When Ba1 O4 Y2 (Cmcm) is calculated with HSE06, the computed band gap is 4.4 eV.
We ran r2SCAN-L on Bi1 Cu1 O1 S1 (P4/nmm) and found that its volume is 16 Å³ per atom.
When orthorhombic perovskite BiInO₃ (Pna2₁) (+1% (010) biaxial strain) is calculated with PET-OMat-S (machine-learned potential) (remark: without LO-TO splitting), the highest zone-center phonon is 543 cm⁻¹.
We ran PET-OMAD-S (machine-learned potential) on Al1 As1 O4 (F4̄3m) and found that its volume is 21 Å³ per atom. When Al1 As1 O4 (P3121) is measured, the volume is 13.68 Å³/atom (diffraction).
When gamma-Ge₃N₄ (Fd3̄m) is calculated with TM, the computed band gap is 2.3 eV.
When ordered Ba₀.₅Ca₀.₅Se (P6₃/mmc) (keeping the BaCaS₂ lattice) is calculated with HSE06, the lowest optical phonon at the zone centre (negative if imaginary) is 64.77 cm⁻¹.
When Ru3Pt (Pm-3m) is calculated with r2SCAN+SOC, the density of states within about 0.2 eV of the Fermi level is 0.987 states/eV per atom.
When As1 Cu1 S1 (P3̄m1) is calculated with optB86b-vdW, the volume is 19 Å³ per atom. Measurements on As1 Cu1 S1 (Pnma) find a volume of 19.37 Å³/atom (diffraction).
When Ga1 Na1 O2 (R3̄m) is calculated with HSE06, the computed smallest direct gap is 5.222 eV.
We ran PET-OMAD-S (machine-learned potential) on Hf1 Nb5 (C2/m) (keeping the Nb₅V lattice) and found that its lowest optical phonon at the zone centre (negative if imaginary) is 98.68 cm⁻¹.
When ordered InP₀.₈₇₅As₀.₁₂₅ (F4̄3m) is calculated with r2SCAN, the density is 4.815 g/cm³, the mean distance to the nearest neighbour is 2.563 Å, the lattice constant a is 11.86 Å and the mean distance from the In site to its 4 nearest neighbours is 2.569 Å.
When Al1 Fe1 Ru2 (R3̄m) is calculated with PBEsol, the formation energy is -0.3 eV per atom.
We ran PBEsol on As4 Ca1 Mg5 (P3̄m1) and found that its formation energy is -0.8 eV per atom.
We ran r2SCAN on ordered Hg₀.₇₅Zn₀.₂₅S₀.₂₅Te₀.₇₅ (R3m) and found that its formation energy is -0.3 eV per atom.
When ordered CaAuAgSi₀.₅Ge₁.₅ (C2) is calculated with PET-MAD-S 1.6 (machine-learned potential), the highest zone-centre vibration of the computed cell is 359.4 cm⁻¹ and the energy of mixing from CaAuAgGe2 and CaAuAgSi2 in the I-4m2 structure is 0.011 meV/atom.
When ordered Mg₀.₅Hg₀.₅SnP₂ (I4̄) (under uniaxial strain of +0.8% in the [001] direction) is calculated with HSE06, the computed smallest direct gap is 1.319 eV, the energy relative to the unstrained cell is 0.276 meV/atom and the uniaxial stress, positive in tension is 0.445 GPa.
When Mg1 Sn1 Zr4 (I422) (keeping the Zr₄AlSn lattice) is calculated with r2SCAN, the density of states within about 0.2 eV of the Fermi level is 0.888 states/eV per atom, the Drude plasma energy (mean over directions) is 2.639 eV, the Drude plasma energy (in the basal plane) is 2.317 eV, the Drude plasma energy (along c) is 3.187 eV, the resistivity times mean free path, ρλ (mean over directions) is 20.77 10⁻¹⁶ Ω m² and the resistivity times mean free path, ρλ (in the basal plane) is 26.37 10⁻¹⁶ Ω m².
When ordered In₀.₄Al₀.₆As (I4̄m2) is calculated with LDA, the volume is 24 Å³ per atom.
When Mg2Hg2S3Te (Cmmm) is calculated with r2SCAN, the bulk modulus is 69 GPa.
We ran MACE-MPA-0 (machine-learned potential) on C1 Si7 (Amm2) (shear strain of +2.25% between the [100] and [001] directions) and found that its energy relative to the unstrained cell is 1.665 meV/atom and its shear stress is 1.335 GPa.
When Au1 Ca1 Ga1 Pd1 (R3m) is calculated with HSE06 (remark: doubtful: it includes the strain energy of another functional's geometry), the formation energy is -0.7 eV per atom.
When Sc1 Y1 Zn4 (C2/m) (keeping the YScAg₄ lattice) is calculated with HSE06, the computed band gap is 0.0 eV.
When O4 Si1 Zn2 (I4̄2m) is calculated with TM, the electron effective mass is 0.34 electron masses.
We ran PBEsol on HfNi2Si2 (I4/mmm) and found that its density of states within about 0.2 eV of the Fermi level is 0.528 states/eV per atom, its Drude plasma energy (mean over directions) is 5.385 eV, its Drude plasma energy (in the basal plane) is 4.690 eV, its Drude plasma energy (along c) is 6.556 eV, its resistivity times mean free path, ρλ (mean over directions) is 9.669 10⁻¹⁶ Ω m² and its resistivity times mean free path, ρλ (in the basal plane) is 11.80 10⁻¹⁶ Ω m².
We ran AFQMC on Mg3 O2 Se1 (Immm) and found that its cohesive energy is 4.306 eV/atom.
We ran r2SCAN on ordered Ga₀.₂₅Al₀.₇₅As₀.₂₅Sb₀.₇₅ (R3m) (remark: without LO-TO splitting) and found that its highest zone-center phonon is 357 cm⁻¹.
When Al1 N4 Y3 (R3m) is calculated with PBEsol (remark: without LO-TO splitting), the highest zone-center phonon is 732 cm⁻¹.
When Cu1 Ti2 W1 (P4/mmm) is calculated with SCAN, the computed band gap is 0.0 eV.
We ran LDA on Ni5SiAs (P4/mmm) (+1% uniaxial strain along [001]) and found that its density of states within about 0.2 eV of the Fermi level is 0.502 states/eV per atom, its energy relative to the unstrained cell is 0.303 meV/atom and its uniaxial stress, positive in tension is 1.074 GPa.
When LaPdInGa2 (I-4m2) is calculated with SevenNet-l3i5 (machine-learned potential), the formation energy is -0.7 eV per atom.
When Ba1 Pb1 Se2 (P6₃/mmc) is calculated with r2SCAN (remark: without LO-TO splitting), the highest zone-center phonon is 170 cm⁻¹.
We ran HSE12 on Br3 Cl3 K2 Te1 (Cm) (keeping the Rb₂TeBr₃Cl₃ lattice) and found that its computed band gap is 3.5 eV.